First-principles data

SrPdSb in No. 62 / r2SCAN+rVV10 / total magnetic moment per atom 0.0 μ_B/atom
SrFe$_{2}$O$_{4}$ in No. 11, transition: Néel / r2SCAN+U fit to orders / Weiss temperature θ from a fit to spin-configuration energies 37 K
CsCuSe in P63/mmc, gap: HSE06, wavelength: 589, thickness: 500 / an independent-particle absorption spectrum (r2SCAN, shifted to HSE06's gap) / calculated offset of the absorption edge above E$_{g}$ 0.01 eV / polarization-dependent absorption edge shift 1.77 eV / abs. coeff. (589 nm) 5.23 per μm / maximum theoretical power conversion efficiency (PCE) of a solar absorber layer 500 nm thick 31.4 % / index of refraction n for 589 nm light 2.59 / birefringence (λ = 589 nm) 0.518
SrMn$_{2}$Si$_{2}$ in No. 139 / r2SCAN / bulk modulus B$_{0}$ 68 GPa
NaNiCrCl$_{6}$ in No. 163 / PBE / crystal density 3.08 g/cm3 / decomposition energy (negative if stable) 145 meV/atom / cohesive energy 3.08 eV atom⁻¹
YScIn in No. 62, non-spin-polarized / r2SCAN / shear elastic modulus 29 GPa / tensile modulus 75 GPa
BiOI in No. 139 / r2SCAN+rVV10 / total magnetic moment per atom 0.0 μ_B/atom
Li$_{5}$CuF$_{6}$ in No. 12 / HSE06 / V/N 9 Å^3/atom
SrCoTc2O6 in R3, no. 146 / r2SCAN+U / crystal density 6.27 g/cm3 / decomposition energy (negative if stable) 85 meV/atom
YF$_{3}$ in No. 63 / r2SCAN / V/N 12 Å^3/atom; vs measured: YF3 (Pnma): volume 11.96 Å³/atom (diffraction)
LiCoVO$_{4}$ in No. 74 / r2SCAN+U / smaller of the donor d-orbital contribution to the VBM and the acceptor d-orbital contribution to the CBM 61 %
Bi$_{2}$MnTe$_{4}$ in No. 166 / r2SCAN / crystal density 7.03 g/cm3 / decomposition energy (negative if stable) 18 meV/atom / cohesive energy 2.75 eV atom⁻¹
YBi2Cu2O4Se2 in I4/mmm / r2SCAN+rVV10 / calculated band-gap energy 0.0 eV
Li$_{5}$AlGe$_{2}$ in No. 187 / PBE / formation enthalpy -0.3 eV atom⁻¹
RaOs$_{2}$O$_{6}$ in No. 2 / r2SCAN / total magnetic moment per atom 0.0 μ_B/atom
GdYH$_{4}$ in No. 123 / r2SCAN / total magnetic moment per atom 0.0 μ_B/atom
Fe$_{2}$O$_{3}$ in No. 8 / r2SCAN / V/N 11 Å^3/atom; vs measured: Fe2O3 (R-3c): volume 10.09 Å³/atom (diffraction)
Mn2TlPb2As2 in I4mm / r2SCAN / max. atomic moment 3.93 μB / μ_0M_s 0.00 T / abs((N_↑ − N_↓)/(N_↑ + N_↓)) at E$_{F}$ 0.0 % / ferromagnetic stabilization energy relative to the lowest competing magnetic order -307.2 meV per magnetic atom
Tl$_{3}$PO$_{4}$ in No. 173 / r2SCAN / V/N 20 Å^3/atom
LiSrP in No. 194 / r2SCAN / total magnetic moment per atom 0.0 μ_B/atom
BaSbAs in No. 65 / r2SCAN+rVV10 / total magnetic moment per atom 0.0 μ_B/atom
NaVN$_{2}$ in No. 129 / HSE06 / calculated smallest direct band-gap energy E$_{g}$,dir 0.82 eV
LiRuO$_{3}$ in No. 148 / PBEsol / W (frontier d-orbital bandwidth) 1.76 eV / dominant hopping parameter t for the frontier d bands 0.315 eV / on-site energy spread within the frontier d manifold 0.06 eV
Rb$_{3}$FeO$_{2}$ in No. 136 / r2SCAN / crystal density 3.78 g/cm3 / decomposition energy (negative if stable) 33 meV/atom / cohesive energy 3.29 eV atom⁻¹